Computed values

r²SCAN gives TiNbMo$_2$ [Imm2, no. 44] (+0.8% uniaxial deformation along [100]) an electronic DOS in a window of about ±0.2 eV centered on the Fermi energy of 0.823 states/eV per atom, a mean carrier speed at the Fermi energy of 4.288 10⁵ m/s, an energy difference ΔE with respect to the unstrained lattice of 0.630 meV/atom and a uniaxial stress (tension positive) of 1.821 GPa.
r²SCAN gives NbPb$_2$CGe$_2$ [P3m1, no. 156] an electronic DOS in a window of about ±0.2 eV centered on the Fermi energy of 0.479 states/eV per atom.
PBE+SOC predicts that TaMo [Cmmm, no. 65] (+0.75% isotropic strain within the (100) plane) has an electronic DOS in a window of about ±0.2 eV centered on the Fermi energy of 0.729 states/eV per atom and a mean carrier speed at the Fermi energy of 6.383 10⁵ m/s.
PBE gives VWO5 [I4mm] an electronic DOS in a window of about ±0.2 eV centered on the Fermi energy of 0.318 states/eV per atom.
PBE predicts that K$_2$TaF$_4$Cl$_2$ [P4/mmm, no. 123] (remark: doubtful) has an electronic DOS in a window of about ±0.2 eV centered on the Fermi energy of 0.679 states/eV per atom.
r²SCAN gives Au$_2$VCS [P$\bar{6}$m2, no. 187] an electronic DOS in a window of about ±0.2 eV centered on the Fermi energy of 0.745 states/eV per atom.
LDA predicts that ZrMoN$_2$ [P$\bar{6}$m2, no. 187] (+3% equibiaxial strain in (0001), other strain components zero) has an electronic DOS in a window of about ±0.2 eV centered on the Fermi energy of 0.270 states/eV per atom and a mean carrier speed at the Fermi energy of 2.276 10⁵ m/s.
TPSS predicts that Zr2SiGe [Pmmm] (on the lattice of Ti2SiGe) has an electronic DOS in a window of about ±0.2 eV centered on the Fermi energy of 0.380 states/eV per atom and a mean carrier speed at the Fermi energy of 6.095 10⁵ m/s.
LDA gives niccolite (nickel arsenide) (pressurized to 10 GPa) an electronic DOS in a window of about ±0.2 eV centered on the Fermi energy of 0.478 states/eV per atom.
MS2 predicts that MgIr$_2$Ge [Fm$\bar{3}$m, no. 225] has an electronic DOS in a window of about ±0.2 eV centered on the Fermi energy of 0.314 states/eV per atom and a mean carrier speed at the Fermi energy of 3.203 10⁵ m/s.
r²SCAN gives Ni$_4$GeSi$_3$ [Amm2, no. 38] (+1.5% isotropic strain within the (001) plane) an electronic DOS in a window of about ±0.2 eV centered on the Fermi energy of 0.278 states/eV per atom, an energy difference ΔE with respect to the unstrained lattice of 4.734 meV/atom and a mean in-plane stress (negative in compression) of 4.256 GPa.
PBE predicts that Pb2SiGe3 [P3m1] (on the lattice of Sn2SiGe3) has an electronic DOS in a window of about ±0.2 eV centered on the Fermi energy of 0.142 states/eV per atom.
optB88-vdW predicts that TiMoN$_2$ [P$\bar{6}$m2, no. 187] has an electronic DOS in a window of about ±0.2 eV centered on the Fermi energy of 0.342 states/eV per atom and a mean carrier speed at the Fermi energy of 2.067 10⁵ m/s.
PBE predicts that V$_3$NbC$_4$ [P4/mmm, no. 123] (at the lattice parameters of Ta$_3$NbC$_4$) has an electronic DOS in a window of about ±0.2 eV centered on the Fermi energy of 0.660 states/eV per atom.
SCAN predicts that SnPbGe$_2$ [P$\bar{4}$m2, no. 115] (remark: doubtful) has an electronic DOS in a window of about ±0.2 eV centered on the Fermi energy of 0.097 states/eV per atom.
LDA gives PdAuSn$_4$Sb$_4$ [C222, no. 21] an electronic DOS in a window of about ±0.2 eV centered on the Fermi energy of 0.473 states/eV per atom.
LDA gives Si$_4$C$_3$Ge [Pmm2, no. 25] an electronic DOS in a window of about ±0.2 eV centered on the Fermi energy of 0.116 states/eV per atom.
r²SCAN predicts that TiNbN$_2$ [P$\bar{6}$m2, no. 187] has an electronic DOS in a window of about ±0.2 eV centered on the Fermi energy of 0.454 states/eV per atom and a mean carrier speed at the Fermi energy of 3.711 10⁵ m/s.
rVV10 gives LuRu$_3$Si$_2$ [P6/mmm, no. 191] (remark: doubtful) an electronic DOS in a window of about ±0.2 eV centered on the Fermi energy of 0.791 states/eV per atom.
PBEsol predicts that Ag2CoSn [P4/nmm] has an electronic DOS in a window of about ±0.2 eV centered on the Fermi energy of 0.471 states/eV per atom.
PBEsol predicts that tetrataenite (FeNi) (+2% isotropic strain within the (001) plane) has an electronic DOS in a window of about ±0.2 eV centered on the Fermi energy of 0.653 states/eV per atom, a mean carrier speed at the Fermi energy of 4.518 10⁵ m/s, a spin polarization P close to the Fermi level of -45.57 %, a largest atomic spin magnetic moment of 2.588 μB, an energy difference ΔE with respect to the unstrained lattice of 7.255 meV/atom and a mean in-plane stress (negative in compression) of 5.326 GPa. In experiments on unstrained FeNi (alloy, Fm-3m), the ordered moment is 2.6 μB (for Fe, neutron diffuse scattering).
PBEsol gives NbO [Pm-3m] an electronic DOS in a window of about ±0.2 eV centered on the Fermi energy of 0.373 states/eV per atom, a shear modulus (VRH average) of 161.7 GPa, a Young's modulus E in the Hill approximation of 403.0 GPa, a stiffness matrix element C11 of 587.1 GPa, a stiffness matrix element C12 of 102.7 GPa and a stiffness matrix element C44 of 122.8 GPa.
r2SCAN+D3(BJ) predicts that Hg (mercury) [P6/mmm, no. 191] (remark: doubtful) has an electronic DOS in a window of about ±0.2 eV centered on the Fermi energy of 0.150 states/eV per atom.
LDA gives Hf$_3$Zr$_4$In [Pmm2, no. 25] an electronic DOS in a window of about ±0.2 eV centered on the Fermi energy of 0.929 states/eV per atom.
PBE predicts that Ni4SiGe3 [Pm] (+3% biaxial strain in the (001) plane) has an electronic DOS in a window of about ±0.2 eV centered on the Fermi energy of 0.294 states/eV per atom, an energy difference ΔE with respect to the unstrained lattice of 15.40 meV/atom and a mean in-plane stress (negative in compression) of 5.737 GPa.
r2SCAN+rVV10 gives Si3GeSn2 [Imm2] (+3% uniaxial strain along [010]) an electronic DOS in a window of about ±0.2 eV centered on the Fermi energy of 0.101 states/eV per atom.
PBE predicts that Ni3Sn2Sb2 [C2/m] (-1% biaxial strain in the (001) plane) has an electronic DOS in a window of about ±0.2 eV centered on the Fermi energy of 0.440 states/eV per atom, an energy difference ΔE with respect to the unstrained lattice of 1.818 meV/atom and a mean in-plane stress (negative in compression) of -1.561 GPa.
LAK predicts that Pt2Si [P63/mmc] (at 12 GPa) has an electronic DOS in a window of about ±0.2 eV centered on the Fermi energy of 0.370 states/eV per atom.
PW91 gives In2AlNSb2 [P3m1] (at 2 GPa) an electronic DOS in a window of about ±0.2 eV centered on the Fermi energy of 0.203 states/eV per atom.
PBEsol predicts that Ti3Ni3Al2 [Pm] has an electronic DOS in a window of about ±0.2 eV centered on the Fermi energy of 0.881 states/eV per atom.
PBE gives Ag$_2$Sn [R$\bar{3}$m, no. 166] an electronic DOS in a window of about ±0.2 eV centered on the Fermi energy of 0.289 states/eV per atom and a mean carrier speed at the Fermi energy of 11.24 10⁵ m/s.
optB88-vdW predicts that TiMoS4 [P-6m2] (remark: doubtful) has an electronic DOS in a window of about ±0.2 eV centered on the Fermi energy of 0.180 states/eV per atom.